{"formula": "BaScCuTe3", "sg": "Cmcm", "xc": "r2SCAN", "calculated smallest direct gap [eV]": 0.794}
{"formula": "YScIn2N4", "sg": "I-4m2", "case": "+3% biaxial strain in the (001) plane", "xc": "TPSS", "calculated smallest direct gap [eV]": 1.456}
{"formula": "MgCu2SiS4", "sg": "I-42m", "xc": "AK13", "calculated smallest direct gap [eV]": 2.886, "experiment": "MgCu2SiS4 (Pmn21): band gap 3.2 eV (powder, UV/Vis/NIR diffuse reflectance)"}
{"formula": "GaAlN2", "sg": "R3m", "xc": "HSE06", "calculated smallest direct gap [eV]": 3.895}